| Crystal | Symmetry | Case | experiment | Method | Cell volume per atom [Å3/atom] |
|---|---|---|---|---|---|
| PtNi5Si6 | Pmm2 | - | - | HSE06 | 11.9 |
| Hf3Ga2 | P4/mbm | - | - | r2SCAN | 19.1 |
| Cd4Hf3SnO12 | P-1 | -1.5% uniaxial strain along [001] | - | PBEsol | 12.2 |
| NbW3S4Se4 | Imm2 | - | - | HSE06+D3(BJ) | 18.2 |
| Tl2MnSiTe4 | I-42m | - | - | HISS | 31.9 |
| 1T-hafnium(IV) selenide | P-3m1 | uniaxial [0001] strain of +1.5% | - | HSE06+D3 | 25.9 |
| C4H4N2O3 | P-1 | at 1.5 GPa | C4H4N2O3 (P-1) at ambient pressure: volume 9.08 Å³/atom (150 K, diffraction) | r2SCAN+D3(BJ) | 8.2 |
| MnPt2Sb | Fm-3m | - | - | PBEsol | 16.5 |
| PdCo6 | C2/m | - | - | PBEsol | 11.1 |
| Fe3Ir | P4/mmm | +2.4% biaxial strain in the (001) plane | - | PET-OMat-S (machine-learned potential) | 13.1 |
| silver indium disulfide | P3m1 | - | AgInS2 (R-3m): volume 19.76 Å³/atom (diffraction) | WC | 24.1 |
| Pt3CuGe6 | R-3m | +3% uniaxial strain along [0001] | - | r2SCAN | 17.7 |